Calculated properties

DFT-PBEsol gives cubic GdIn3 (Pm-3m) a volume per atom of 24 A^3/atom.

SevenNet-l3i5 (machine-learned potential) gives tetragonal Th3Si2 (P4/mbm) (+1% biaxial strain in the (100) plane) a volume per atom of 26 A^3/atom. In the lab, unstrained Th3Si2 (P4/mbm) shows a volume of 25.50 Å³/atom (diffraction).

MACE-MPA-0 (machine-learned potential) predicts that monoclinic Ga7AlP6Sb2 (Pm) (-1% biaxial strain in the (001) plane) has a volume per atom of 23 A^3/atom.

PET-OMat-S (machine-learned potential) predicts that trigonal InGaAl4As6 (P3m1) has a volume per atom of 25 A^3/atom.

DFT-PBE predicts that orthorhombic LaGaSe3 (Imma) has a volume per atom of 26 A^3/atom.

PBE+D3 gives cubic La3HgN (Pm-3m) (at 1 GPa) a volume per atom of 26 A^3/atom.

PBEsol+D3 predicts that GaAlP2 (Cm) (+2.4% uniaxial strain along [010]) has a volume per atom of 21 A^3/atom.

DFT-PBEsol gives cubic HfOS (P213) (-0.75% biaxial strain in the (001) plane) a volume per atom of 15 A^3/atom.